Simulation summary

Within r²SCAN+rVV10, CaSnTe2 [Cmcm] is found to have a cell volume per atom of 32.3 Å³/atom.
Sc6UO12 [#148] was studied in r2SCAN meta-GGA, where its cell volume per atom equals 11.9 Å³/atom.
Ca7Sb8O27 [#160] was studied in HSE06 hybrid DFT, where its cell volume per atom equals 13.1 Å³/atom.
Within r²SCAN+rVV10, Ti9Cd2Tl2Al2C5 [P-6m2] is found to have a cell volume per atom of 14.8 Å³/atom.
Ni5Zn8 [#217] was studied in DFT-LDA, where its cell volume per atom equals 11.7 Å³/atom.
Within r²SCAN+rVV10, CsRh2In2 [P4/nmm] is found to have a cell volume per atom of 25.0 Å³/atom.
Na12BiNb3O16 [#160] was studied in r2SCAN meta-GGA, where its cell volume per atom equals 12.3 Å³/atom.
TlHo2(AsO4)3 [#88] was studied in r²SCAN+rVV10, where its cell volume per atom equals 11.4 Å³/atom.
TaBO4 [#141] was studied in r2SCAN meta-GGA, where its cell volume per atom equals 8.8 Å³/atom. Experimentally, it has a volume of 8.82 Å³/atom (diffraction).
Within r²SCAN+rVV10, Bi2Cr5O18 [P1] is found to have a cell volume per atom of 14.9 Å³/atom.
Fe3Ir2Ga [Immm] was studied in r2SCAN meta-GGA, where its cell volume per atom equals 13.1 Å³/atom.
Within r²SCAN+rVV10, Ba2Ge2BN [#44] is found to have a cell volume per atom of 24.8 Å³/atom.
Ta2Nb3Ni17TlSb2 [#123] was studied in r2SCAN meta-GGA, where its cell volume per atom equals 14.1 Å³/atom.
Within r2SCAN meta-GGA, Ti10Hg7N6 [#10] is found to have a cell volume per atom of 14.9 Å³/atom.
Within DFT-LDA, Y2Mg2Ni [#139] is found to have a cell volume per atom of 21.9 Å³/atom.
Within r2SCAN meta-GGA, double perovskite Sr2ScTaO6 [#14] is found to have a cell volume per atom of 13.1 Å³/atom.